DFT results

When a sheet of GeBi2Te4 (in-plane uniaxial ε = -1%, ⊥ shortest lattice translation) is calculated with PBE, the ΔE vs. the undeformed cell is 0.570 meV per atom and the uniaxial membrane stress (negative in compression) is -0.737 N/m. When Pb3Sn2ZnS6 (P4mm) (at 1.5 GPa) is calculated with PET-OMat-S (machine-learned potential), the volume is 24.4 A^3/atom. When Cs2AgAlI6 (#123) is calculated with PBE, the density of electronic states g(E) within roughly 0.2 eV on either side of the Fermi level is 0.125 states/eV per atom. We ran PBE on Ag2SeP (#166) and found that its density of electronic states g(E) within roughly 0.2 eV on either side of the Fermi level is 0.512 states/eV per atom and its ⟨vF⟩ is 6.611 10⁵ m/s. We ran PET-MAD-S 1.6 (machine-learned potential) on ZrNbP (Pnma) (-2.4% biaxial strain in the (001) plane) and found that its ΔE vs. the undeformed cell is 20.31 meV per atom and its mean in-plane stress σ∥ (positive = tensile) is -8.269 GPa. We ran r²SCAN on B1 neodymium monosulfide and found that its elastic-constant Debye temperature TD is 300.1 K. When arsenopyrite (iron arsenide sulfide) is calculated with LDA (remark: doubtful), the volume is 13.8 A^3/atom. Experiment gives it a volume of 14.62 Å³/atom (diffraction). We ran r²SCAN on BiMn2SbO6 (R3) and found that its max. atomic spin moment ms is 3.884 μB. When Na4AgCl5 (#71) (-1.5% axial strain in the [010] direction) is calculated with PBE, the longest Na bond length in the first coordination shell is 2.861 Å and the average strain perpendicular to the loading direction is 0.377 %. When Cs4SnPBr3 (#187) is calculated with PBEsol, the volume is 48.0 A^3/atom. When ordered Na1.5Li0.5ZnS2 (#44) (+2.4% axial strain in the [100] direction) is calculated with MACE-MPA-0 (machine-learned potential), the ΔE vs. the undeformed cell is 2.607 meV per atom and the uniaxial stress (tension positive) is 1.620 GPa. We ran PBEsol on TiMoRu6 (#187) (+0.8% (11-20) biaxial strain) and found that its lattice parameter a is 5.471 Å, its unit cell dimension c is 4.322 Å, its theoretical density is 11.21 g/cm3, its average distance from each atom to its closest neighbor is 2.663 Å, its d_min(Ti–first shell) is 2.650 Å and its longest Ti bond length in the first coordination shell is 2.750 Å. We ran LAK on half-Heusler hafnium nickel stannide (#216) and found that its E_form is -0.54 eV/atom. We ran SevenNet-l3i5+D3(BJ) (machine-learned potential) on ordered Ba0.875Ca0.125HfO3 (#221) and found that its E_form is -3.46 eV/atom. We ran PBE on HfTiO4 (Pc) and found that its calculated electronic band gap is 2.92 eV. Experimentally, HfTiO4 (orthorhombic, Pbcn) has an optical gap of 3.42 eV (film, annealed, indirect allowed transition, XPS Hf:Ti 0.38:0.62, optical absorption). When ordered In0.5Ga0.5P0.5As0.5 (#160) (-1% (0001) biaxial strain) is calculated with PBE, the ΔE vs. the undeformed cell is 2.235 meV per atom and the mean in-plane stress σ∥ (positive = tensile) is -1.382 GPa. When CsCl-type caesium auride (at 1 GPa) is calculated with PBEsol, the volume is 34.3 A^3/atom. Experimentally, CsAu (Pm-3m) at ambient pressure has a volume of 38.71 Å³/atom (diffraction). When tetragonal BaNi2As2 (I4/mmm) is calculated with rSCAN, the density of electronic states g(E) within roughly 0.2 eV on either side of the Fermi level is 0.723 states/eV per atom. When PbMgSeTe (P3m1) (at 1.5 GPa) is calculated with PBEsol, the volume is 32.7 A^3/atom. We ran PBE on SmCr9Ga4C (#140) and found that its E_form is -0.02 eV/atom. We ran PBE+D3(BJ) on Ti2N2ClBr (Pmm2) and found that its E_form is -1.57 eV/atom. We ran HSE06@PBE on α-trisilicon tetranitride and found that its calculated electronic band gap is 6.10 eV. Experiment gives Si3N4 (P31c) an optical gap of 5.6 eV (powder, diffuse reflectance edge). We ran PBEsol on GeCN2O (P21) (+2.25% shear strain between [100] and [010]) and found that its average distance from each atom to its closest neighbor is 1.511 Å, its d_min(N–first shell) is 1.442 Å and its longest N bond length in the first coordination shell is 1.474 Å. We ran PBEsol on cubic tungstia (+1.6% axial strain in the [001] direction) (remark: without LO-TO splitting) and found that its ω_max(Γ) is 576 cm-1. When TiTa2Nb2N5 (#166) is calculated with PET-OMat-S (machine-learned potential), the lowest zone-center optical phonon frequency (negative if imaginary) is 68.60 cm-1. When MgCu2TiTe4 (#82) is calculated with PET-MAD-S 1.6 (machine-learned potential), the elastic constant C44 is 15.46 GPa, the VRH Poisson's ratio is 0.398, the longitudinal acoustic velocity (polycrystalline average) is 3.558 km/s, the polycrystalline transverse sound velocity is 1.466 km/s and the elastic-constant Debye temperature TD is 161.2 K. When LiCuO (#139) is calculated with HSE06+D3(BJ), the calculated electronic band gap is 2.33 eV. When FeCoPd (#44) is calculated with EAM (force field), the incompressibility is 172 GPa. When NaBiO2 (R-3m) is calculated with MACE-MPA-0 (machine-learned potential) (remark: without LO-TO splitting), the ω_max(Γ) is 369 cm-1. When ordered Ge0.2Si0.8 (#160) is calculated with RPBE, the calculated electronic band gap is 0.60 eV. When Ge0.2Si0.8 (alloy, amorphous) is measured, the optical gap is 1.62 eV (film, hydrogenated (a-Si1-xGex:H), glow discharge). When ordered Sn0.5Ge0.5S (#31) is calculated with GLLB-SC, the harmonic mean of the directional hole effective masses is 0.362 m_0. We ran PBE on MoRu2Al (#225) and found that its elastic constant C11 is 323.4 GPa, its elastic constant C12 is 205.1 GPa, its elastic constant C44 is 108.9 GPa, its VRH Poisson's ratio is 0.344, its longitudinal acoustic velocity (polycrystalline average) is 6.158 km/s and its polycrystalline transverse sound velocity is 3.004 km/s.